{"compound": "rock-salt NNb", "experimental value": "volume = 10.52 Å³/atom (diffraction)", "method": "PBE", "average volume per atom [Å^3/atom]": 11.0}
{"compound": "HfTiS2Se2", "system": "sheet, +1.5% uniaxial strain along a shortest lattice vector, other dimensions held", "method": "PW91", "E_vac − E_CBM [eV]": 5.45}